First-principles data

Mg5In (Amm2) was studied in WC (remark: doubtful: it includes the strain energy of another functional's geometry), where its formation energy equals -0.04 eV/atom.
Within r2SCAN meta-GGA, PbPo (F-43m, cubic) is found to have a density of 6.764 g/cm³, a mean distance to the nearest neighbour of 3.213 Å, a lattice constant a of 7.421 Å and a mean distance from the Pb site to its 4 nearest neighbours of 3.213 Å. As measured, PbPo (halite, Fm-3m) has a density of 9.6 g/cm³.
Within r2SCAN+D3(BJ), TiSHI (R3m, rhombohedral) is found to have a volume of 17.3 Å³/atom.
C6H8O4 (P1, triclinic) (+1.2% biaxial strain parallel to (010)) was studied in r2SCAN+D3(BJ) (remark: doubtful), where its electron effective mass equals 2.75 m_e.
Within SOGGA11-X, Cd6S2SeTe3 (P3m1, trigonal) (+2% strain along [0001], no Poisson relaxation) is found to have a theoretical smallest direct gap of 2.407 eV.
FeGe2 (P4/mmm, tetragonal) (magnetic moments reversed on every other (100) plane) was studied in MS0, where its density of states within about 0.4 eV of the Fermi level equals 0.356 states/eV per atom, its largest spin moment on one atom equals 1.057 μB and its energy relative to the ferromagnetic start equals 11.74 meV per Fe atom. As measured, FeGe2 (tetragonal Al2Cu type, I4/mcm) has an ordered moment of 1.2 μB (for Fe).
Mn4NiGa5 (P4/mmm, tetragonal) was studied in PET-OMat-S (machine-learned potential) (remark: without LO-TO splitting), where its highest zone-center phonon equals 252 cm-1.
AuSbTe (C2/c, monoclinic) was studied in HSE06 hybrid DFT, where its formation energy equals -0.14 eV/atom.
LuIn2Ga2N5 (Immm, orthorhombic) was studied in DFT (PBEsol), where its hole mass (harmonic mean over directions) equals 0.507 m_e.
Within HSE06 hybrid DFT, CaMgSi2P4 (I-4) is found to have a formation energy of -0.56 eV/atom.
Within r2SCAN meta-GGA, NiCo2Ge2 (P4/mbm) is found to have a density of states within about 0.2 eV of the Fermi level of 0.670 states/eV per atom.
Fe4RhPd3 (P4/mmm) was studied in PET-OMat-S (machine-learned potential), where its formation energy equals -0.05 eV/atom.
Nb2Se (P4/nmm, tetragonal) (+2% biaxial strain parallel to (001)) was studied in DFT-LDA, where its density of states within about 0.2 eV of the Fermi level equals 0.609 states/eV per atom.
Within HSE06 hybrid DFT, CaPb2Se3 (I4/mmm, tetragonal) is found to have a theoretical band gap of 1.41 eV.
Within r2SCAN meta-GGA, In7AlAs2Sb6 (Pm, monoclinic) is found to have a mean distance from the In site to its 4 nearest neighbours of 2.789 Å.
MgSiN2 (P-6m2, hexagonal) was studied in r2SCAN+rVV10, where its density of states within about 0.2 eV of the Fermi level equals 0.538 states/eV per atom and its mean Fermi velocity equals 1.939 10⁵ m/s.
CoAg (P3m1, trigonal) was studied in EAM (force field), where its volume equals 14.3 Å³/atom.
Within DFT (PBEsol), Ba3Lu2S6 (I4/mmm, tetragonal) is found to have a volume of 28.2 Å³/atom.
CoIn8 (P-62m, hexagonal) (+0.75% biaxial strain parallel to (0001)) was studied in PET-OMat-S (machine-learned potential), where its energy relative to the unstrained cell equals 0.375 meV/atom and its mean in-plane stress, positive in tension equals 0.319 GPa.
Sn6GeC5 (P3m1, trigonal) was studied in HSE12s, where its theoretical band gap equals 0.00 eV.
Cr3Au5 (Cmmm, orthorhombic) (-1.5% biaxial strain parallel to (001)) was studied in DFT (PBEsol) (remark: not the ground state), where its magnetic moment equals 1.50 μB/atom.
Within MS-B86bl, TaTiMo5Pd (Immm, orthorhombic) is found to have a theoretical band gap of 0.00 eV.
Within r2SCAN meta-GGA, AuIn3P2Te2 (P-4m2, tetragonal) is found to have a bulk modulus of 58 GPa.
GaAl4N2Sb3 (R3m, rhombohedral) was studied in r2SCAN meta-GGA, where its density of states within about 0.2 eV of the Fermi level equals 0.155 states/eV per atom.
Zr3Ta3Ir2 (Pmm2, orthorhombic) was studied in HSE06 hybrid DFT, where its formation energy equals -0.50 eV/atom.
Within DFT-LDA, MoTe2 (P63mc, hexagonal) is found to have a volume of 23.3 Å³/atom. In experiments on MoTe2 (P63/mmc), the volume is 24.96 Å³/atom (diffraction).
Hf4ZrS5Se5 (P3m1) was studied in r2SCAN+D3(BJ), where its formation energy equals -1.72 eV/atom.
Within DFT (PBEsol), Sn4SbAs2 (P1, triclinic) is found to have a volume of 29.4 Å³/atom.
B2 TiRu (Pm-3m, cubic) ([111] axis strained uniaxially by -1%) was studied in r2SCAN meta-GGA, where its reflectance at 589 nm equals 59.49 %, its refractive index at 589 nm equals 5.701, its extinction coefficient at 589 nm equals 3.375, its refractive index at 193 nm equals 0.852 and its extinction coefficient at 193 nm equals 2.882.
Within PET-OMat-S (machine-learned potential), VNi2 (I4/mmm) is found to have a volume of 11.6 Å³/atom. Experimentally, VNi2 (Immm) has a volume of 11.57 Å³/atom (diffraction).
anorpiment (As2S3) (at 1 GPa) was studied in HSE06+D3(BJ), where its onset of strong absorption (10 per μm) equals 3.230 eV, its reflectance at 589 nm equals 23.14 %, its refractive index at 589 nm equals 2.854, its extinction coefficient at 589 nm equals 0.000, its refractive index at 193 nm equals 2.371 and its extinction coefficient at 193 nm equals 2.021. In experiments on As2S3 (amorphous) at ambient pressure, the refractive index is 2.4 (infrared).
Within r2SCAN meta-GGA, CrMoO6 (P4/mmm, tetragonal) (at 5 GPa) is found to have a lattice constant a of 3.689 Å, a lattice constant c of 7.318 Å, a density of 4.069 g/cm³, a mean distance to the nearest neighbour of 1.819 Å, a shortest distance from Mo to its first shell of neighbours of 1.844 Å and a longest distance from Mo to its first shell of neighbours of 1.881 Å.